We ran r²SCAN on 4H-NbSe2 [P-6m2] and found that its calculated band gap Eg is 0.0 eV. Measurements on it find a band gap of 0 eV (a metal, no gap).
We ran GFN1-xTB (tight binding) on a neutral Si vacancy (site 3 of 3) in open-framework Si (Si24) [Cmcm] (36-atom cell, from the pure elements) and found that its formation energy E_f is 2.6 eV.